Computed values

formula, space group, system, functional, result, experiment
NiAl3 (nickel trialuminide), "R-3m, no. 166", "(11-20) face, t_film = 8.6 Å", MACE-MPA-0 (machine-learned potential), surface energy γ 1.18 J/m2, -
Fe3Sn, "Fm-3m, no. 225", -, SCAN, total magnetic moment per atom 1.80 μB per atom, "Fe3Sn (P63/mmc): saturation moment per atom 1.7 μB (single crystal, 2 K, SQUID magnetometry)"
theta-aluminium oxide, "C2/m, no. 12", "(110) face, t_film = 8.6 Å", PBE, nearest-neighbor distance averaged over all atoms 1.771 Å; slab thickness d between the centres of the outermost atoms 7.899 Å; closest atom–atom distance 1.730 Å, -
hcp lanthanum, -, "(10-10) face, t_film = 6.3 Å", r2SCAN, mean density of states in a window of roughly ±0.2 eV centred on E_F 1.884 states/eV per atom, -